Computed values

- Hf4S4TeSe3, nanosheet: GGA-PBEsol calculated Eg 0.36 eV
- Sr2Ir2CuSi3 (space group Amm2), (010) facet, 4.2 Å thick: HSE (remark: doubtful) work function φ 3.12 eV
- TiNiAl2 (space group P4/mmm): r²SCAN electronic density of states near the Fermi level (within about 0.2 eV) 0.453 states/eV per atom, average Fermi velocity 4.127 10⁵ m/s
- NbW2Mo (space group F-43m), (110) facet, 11.2 Å thick: GGA-PBEsol (remark: doubtful) electronic density of states near the Fermi level (within about 0.2 eV) 0.679 states/eV per atom
- ZrNb4VN6 (space group R3): r²SCAN lattice constant a 5.154 angstrom, cell parameter along the c axis 16.51 angstrom
- InPO4 (space group I4_1/amd), neutral In-site vacancy, 36-atom supercell, elemental reference states: HSE (remark: doubtful: it includes the strain energy of another functional's geometry) E_form 10.48 eV
- TiVMoPt (space group F-43m), (110) facet, 4.3 Å thick: r²SCAN work function φ 4.42 eV
- MoVSeTe3 (space group C2/m): DFT-LDA electronic density of states near the Fermi level (within about 0.4 eV) 0.646 states/eV per atom
- PdAuNiSn2 (space group P3m1), (11-20) facet, 4.4 Å thick: r²SCAN work function φ 4.60 eV
- Ca2ScRh7P3 (space group I-4m2), Ti substitutional on Ca, 1 in every 4 substituted: MS-B86bl (remark: doubtful: it includes the strain energy of another functional's geometry) substitution energy 0.39 eV
- Y8CuAs3Te4 (space group R-3m), Se substitutional on Te (site 1 of 2), 1 in every 8 substituted: PET-OMAD-S+D3(BJ) (machine-learned potential) substitution energy -0.72 eV
- ordered W0.875Mo0.125 (space group R-3m), Nb substitutional on Mo, 1 in every 4 substituted: vdW-DF3-opt1 (remark: doubtful: it includes the strain energy of another functional's geometry) substitution energy -0.39 eV
- CsBeBr3 (space group C2/m): DD-RSH-CAM calculated width of the largest electronic gap close to EF 7.855 eV, calculated occupied-unoccupied gap 7.855 eV
- MnSeO4 (space group Pnma): r²SCAN (remark: not the ground state) calculated width of the largest electronic gap close to EF 1.234 eV, calculated occupied-unoccupied gap 1.234 eV
- La2Pd4P3 (space group I-4m2), (100) facet, 8.3 Å thick: r2SCAN+SOC (remark: doubtful: it includes the strain energy of another functional's geometry) surface energy per unit area 1.38 J/m²
- ordered Sb2S0.5Te2.5 (space group C2/m): rVV10 shear modulus (VRH average) 20.28 GPa, Young's modulus (Voigt–Reuss–Hill average) 51.05 GPa, polycrystalline Poisson's ratio ν (Hill average) 0.259
- Co (space group P6/mmm), (0001) facet, 10.4 Å thick: GGA-PBEsol work function φ 4.26 eV [experiment: Co (hcp, P63/mmc): work function 5.1 eV ((0001) face, 300 K, photoemission)]
- Sc2Pd4ZnIn (space group R-3m): HSEsol electronic density of states near the Fermi level (within about 0.4 eV) 0.409 states/eV per atom
- Zn4B6O13 (space group I-43m), Se substituting for O (4-fold site), 7.69% Se: WC calculated width of the largest electronic gap close to EF 4.465 eV, calculated occupied-unoccupied gap 4.465 eV [experiment: undoped Zn4B6O13 (I-43m): band gap 5.82 eV (powder, absorption spectroscopy)]
- Cu3Au-type Ni3In, Be substitutional on Ni, 1 in every 24 substituted: GGA-PBEsol substitution energy -0.18 eV
- Ti3VC2P2 (space group P3m1): GGA-PBEsol (remark: without LO-TO splitting) maximum zone-center phonon frequency (no LO-TO splitting) 612 1/cm
- Hf2RuRh (space group P4/mmm), (110) facet, 9.1 Å thick: r²SCAN work function φ 4.27 eV
- NbMoCu2Al8 (space group P312), neutral Cu vacancy (next to 9 Al and 3 Mo), 36-atom cell: HSE electronic density of states near the Fermi level (within about 0.4 eV) 0.403 states/eV per atom
- Ca3La4 (space group I4/mmm), (101) facet, 11.1 Å thick: HSE calculated Eg 0.00 eV